{"formula": "HgCr2S4", "sg": "Fd-3m", "case": "+1.5% uniaxial strain along [001]", "xc": "DFT-PBEsol", "density of states within about 0.4 eV of the Fermi energy [states/eV per atom]": 0.089, "electron spin polarization in an energy window around EF [%]": 38.33, "maximum local spin moment [μ_B]": 2.861, "strain energy per atom [meV per atom]": 0.780, "uniaxial stress (tension positive) [GPa]": 0.942, "expt.": "unstrained HgCr2S4 (Fd-3m): ordered moment = 2.71 μB (for Cr, 4.2 K)"}
{"formula": "CuSi4Ti2Zn", "sg": "P-4m2", "case": "ε_biax = +3.6% in the (110) plane, all other strains zero", "xc": "DFT-PBEsol", "mean nearest-neighbour distance [Å]": 2.544, "shortest Cu–neighbor distance in the first coordination shell [Å]": 2.521, "longest center-to-vertex distance in the Cu coordination polyhedron [Å]": 2.612}
{"formula": "B3 aluminum antimonide", "case": "biaxial ε∥ = +3%, (111) plane", "xc": "PBE0", "calculated E_gap [eV]": 1.86, "expt.": "unstrained AlSb (zincblende, F-43m): band gap = 1.63 eV"}
{"formula": "Hf3S4Si4Zr", "sg": "I4mm", "case": "biaxial ε∥ = +0.8%, (100) plane", "xc": "DFT-PBE", "average in-plane normal stress (+ tensile, − compressive) [GPa]": 2.177}
{"formula": "CdSb4Sn2Zn", "sg": "Fmm2", "xc": "MACE-MPA-0 (machine-learned potential)", "volume [Å³/atom]": 34.0}
{"formula": "AlB2In3N6", "sg": "Cm", "case": "at p = 10 GPa", "xc": "SCAN", "harmonic mean of the directional hole effective masses [mₑ]": 0.503}
{"formula": "TaN", "sg": "P63/mmc", "xc": "r2SCAN+rVV10", "volume [Å³/atom]": 10.7, "expt.": "volume = 9.89 Å³/atom (diffraction)"}
{"formula": "CuSO4 (copper sulfate)", "sg": "F-43m", "xc": "DFT (LDA)", "total magnetic moment per atom [μB/atom]": 0.16}
{"formula": "B4Co2Mo", "sg": "Immm", "case": "biaxial ε∥ = -3%, (010) plane", "xc": "DFT-PBEsol", "lattice constant a [Å]": 2.916, "lattice parameter b [Å]": 3.102, "unit-cell edge length c [Å]": 11.99, "density [g/cm^3]": 7.869, "mean nearest-neighbour distance [Å]": 1.876, "shortest B–neighbor distance in the first coordination shell [Å]": 1.731, "expt.": "B4Co2Mo (Immm): a = 3.018, b = 3.079, c = 12.57 Å (diffraction, on the paper's own axes)"}
{"formula": "HfS8Ti2Zr", "sg": "P2/m", "xc": "r2SCAN+D3(BJ)", "avg. NN distance at the S site (3 neighbors) [Å]": 2.486}
{"formula": "HfSnO4", "sg": "R-3m", "case": "at 7.5 GPa", "xc": "DFT (LDA)", "calculated E_gap [eV]": 2.54}
{"formula": "CeNO4", "sg": "Cmcm", "case": "uniaxially strained by -1.5% along [100]", "xc": "DFT-PBE", "maximum local spin moment [μ_B]": 0.537, "strain energy per atom [meV per atom]": 0.900, "uniaxial stress (tension positive) [GPa]": -0.956}